In experiments on Ca1 F2 (Fm-3m), the volume is 13.59 Å³/atom (diffraction). With r²SCAN, we obtain for Ca1 F2 in Pnnm a volume of 15.8 Å3/atom.